Computed values

We ran r²SCAN+rVV10 on AlInScN3 [P3m1] (remark: doubtful: it includes the strain energy of another functional's geometry) and found that its formation enthalpy is -1.2 eV atom⁻¹.
We ran DFT-PBEsol on AuMg [Pm-3m] (fixed MgPd cell) and found that its electrical resistivity at 300 K is 4 micro-ohm cm.
When NaPCO [R3m] is calculated with PBE0@PBE, the computed VBM–CBM gap is 4.3 eV.
We ran DFT-PBEsol on BAl2P3 [Imm2] (remark: without LO-TO splitting) and found that its ω_max(Γ) is 679 1/cm.
We ran revTPSS on B2 ZnAu and found that its density of states N(E) averaged over approximately E_F ± 0.2 eV is 0.231 states/eV per atom, its ⟨v_F⟩ is 14.84 10⁵ m/s, its isotropically averaged Drude plasma energy is 9.497 eV and its directionally averaged resistivity–mean free path product is 8.188 10⁻¹⁶ Ω m².
When LaRu2Ge2 [I4/mmm] is calculated with DFT-PBEsol, the density of states N(E) averaged over approximately E_F ± 0.2 eV is 0.466 states/eV per atom, the isotropically averaged Drude plasma energy is 4.125 eV, the unscreened plasma energy in the basal plane is 3.228 eV, the ħω_p,c is 5.497 eV, the directionally averaged resistivity–mean free path product is 16.28 10⁻¹⁶ Ω m² and the resistivity–mean free path product in the basal plane is 25.31 10⁻¹⁶ Ω m².
When RuSiO4 [I41md] is calculated with DFT-PBEsol, the compression modulus is 289 GPa.
We ran DFT-PBEsol on AlSrGe [P-6m2] and found that its density of states N(E) averaged over approximately E_F ± 0.2 eV is 0.408 states/eV per atom, its ⟨v_F⟩ is 5.990 10⁵ m/s, its isotropically averaged Drude plasma energy is 4.092 eV, its unscreened plasma energy in the basal plane is 4.410 eV, its ħω_p,c is 3.369 eV and its directionally averaged resistivity–mean free path product is 18.55 10⁻¹⁶ Ω m².
When NiAs-type nickel monoantimonide is calculated with DFT-r2SCAN, the electrical resistivity at 300 K is 8 micro-ohm cm.
We ran MACE-MPA-0 (machine-learned potential) on ZrHfBSi [P4/mmm] and found that its modulus of rigidity (Hill average) is 73.78 GPa, its modulus of elasticity (Hill average) is 188.8 GPa, its elastic constant C11 is 242.0 GPa, its elastic constant C12 is 170.0 GPa, its elastic constant C13 is 17.34 GPa and its elastic constant C33 is 389.0 GPa.
When Al2GaPN2 [P3m1] is calculated with DFT-PBEsol, the density of states N(E) averaged over approximately E_F ± 0.2 eV is 0.104 states/eV per atom, the modulus of rigidity (Hill average) is 57.71 GPa, the modulus of elasticity (Hill average) is 150.8 GPa, the elastic constant C11 is 202.7 GPa, the elastic constant C12 is 75.22 GPa and the elastic constant C13 is 82.11 GPa.
We ran PET-OMAD-S (machine-learned potential) on NbTa3C4 [P4/mmm] and found that its mean atomic volume is 11 A^3/atom.
When Ga3AlP4 [R3m] is calculated with DFT-PBEsol, the reciprocal of the direction-averaged inverse hole effective mass is 0.234 m_0, the modulus of rigidity (Hill average) is 51.30 GPa, the modulus of elasticity (Hill average) is 128.3 GPa, the elastic constant C11 is 163.1 GPa and the elastic constant C12 is 51.74 GPa.
We ran DFT-PBEsol on CuAu I and found that its lattice constant a is 2.824 angstrom, its length of lattice vector c is 3.565 angstrom, its crystallographic density D_x is 15.22 g/cm^3, its mean nearest-neighbour (NN) spacing is 2.677 angstrom, its minimum distance from Au to its nearest neighbors is 2.677 angstrom and its longest Au bond length in the first coordination shell is 2.824 angstrom. Measurements on CuAu (P4/mmm) find a = 2.8, c = 3.67 Å (diffraction). Measurements on CuAu (tetra-auricupride, P4/mmm) find a density of 15.03 g/cm³.
When BeAu [Pm-3m] is calculated with MS2, the mean atomic volume is 12 A^3/atom. In experiments on BeAu (P213), the volume is 12.71 Å³/atom (diffraction).
When B2NP [P-4m2] (biaxially strained by -1% in the (001) plane) is calculated with GFN1-xTB (tight binding), the average electron effective mass is 0.96 m_0.